DFT results

Task: estimate the r2SCAN result for rhombohedral Hf2 Os2 Pd1 Pt1 Sb4 Zr2 [R3m].
Answer: density 11.12 g/cm³, energy above competing phases 6 meV/atom and cohesive energy 5.86 eV/atom

Q: What does Boltzmann equation in r2SCAN give for wurtzite beryllium telluride (temperature: 300)?
A: The mean lattice thermal conductivity at 300 K by the Boltzmann equation in r2SCAN is 60.28 W/(m K), the lattice thermal conductivity in r2SCAN at 300 K in the worst direction is 58.2 W/(m K), the ratio of the best direction's lattice thermal conductivity to the worst's at 300 K by the Boltzmann equation in r2SCAN is 1.05, the mean width of the phonons, as a share of their frequency, at 300 K by the Boltzmann equation in r2SCAN is 0.25 % and the share of the lattice thermal conductivity that is tunnelling between modes at 300 K by the Boltzmann equation in r2SCAN is 0.04 %.

Q: What does r2SCAN give for Sr3LaTiNb3O12 [R-3m]?
A: The least plasma energy over polarisations is 4.09 eV, the ratio of the second-greatest to the greatest of the three principal plasma energies is 0.99, the share of sunlight that a flat surface absorbs is 46 %, the transmittance of daylight through a film 10 nm thick is 90 %, the plasmonic quality −ε1/ε2 at 633 nm is 1.32 and the reflectance at 633 nm is 54 %.

Task: estimate the HSE06 result for triclinic As4 Br2 Cl4 F7 K3 O1 [P1].
Answer: calculated band gap 4.57 eV

Task: estimate the r2SCAN result for Tl6TeO12 [R-3].
Answer: magnetic moment 0.00 μB/atom

Task: estimate the G0W0 with spin-orbit coupling result for orthorhombic Lu2 O5 Ti1 [Cmcm].
Answer: calculated band gap 5.26 eV

Q: What does r2SCAN give for a cubic Li1 N6 Ta1 Zr3(321) slab [Ia-3]?
A: The surface energy is 1.20 J/m2.

Q: What does r2SCAN+rVV10 give for trigonal Ag1 Pt2 Sn3 Tm1 Zr2 [P3m1]?
A: The shear modulus is 62 GPa and the Young's modulus is 159 GPa.

Task: estimate the HSE06 result for rhombohedral zinc orthogermanate [R-3].
Answer: formation energy -1.67 eV/atom

Q: What does Boltzmann equation in r2SCAN give for orthorhombic Ge1 O8 Sn3 [Immm]?
A: The share of the lattice thermal conductivity that is tunnelling between modes at 300 K by the Boltzmann equation in r2SCAN is 1.00 %, the ratio of the best direction's lattice thermal conductivity to the worst's at 300 K by the Boltzmann equation in r2SCAN is 1.56, the lattice thermal conductivity in its worst direction at 300 K by the Boltzmann equation in r2SCAN is 22.16 W/(m K), the mean width of the phonons, as a share of their frequency, at 300 K by the Boltzmann equation in r2SCAN is 1.00 % and the mean lattice thermal conductivity at 300 K by the Boltzmann equation in r2SCAN is 26.52 W/(m K).

Q: What does r2SCAN give for rhombohedral actinium(III) bromide [R-3c]?
A: The volume is 41.0 Å³/atom.
As measured, AcBr3 (P63/m) has a volume of 33.06 Å³/atom (diffraction).

Task: estimate the r2SCAN result for a tetragonal S1 Sc2 Si1(100) slab [I4_1/amd].
Answer: surface energy 0.79 J/m2

Q: What does r2SCAN+U give for orthorhombic Cu2 In2 O5 [Pna2_1]?
A: The largest atomic moment is 0.67 μB, the magnetisation is 0.00 T and the lead of parallel spins over the best other order is -1 meV per magnetic atom.

Task: estimate the r2SCAN result for LiNi4Be3 [Im-3m] (spin-orbit: if heavy).
Answer: resistivity at 300 K of a square wire 8 nm wide in r2SCAN, with any correction for spin-orbit coupling 26.2 μΩ cm

Task: estimate the r2SCANh result for perovskite cadmium metatitanate [Pnma].
Answer: volume 10.9 Å³/atom
As measured, CdTiO3 (Pna21) has a volume of 11.03 Å³/atom (diffraction).

Q: What does r2SCAN give for Zn3Al [R-3m]?
A: The root-mean-square Fermi velocity is 14.32 10⁵ m/s, the plasma frequency along a is 9.85 eV, the plasma frequency along b is 9.85 eV and the plasma frequency along c is 10.28 eV.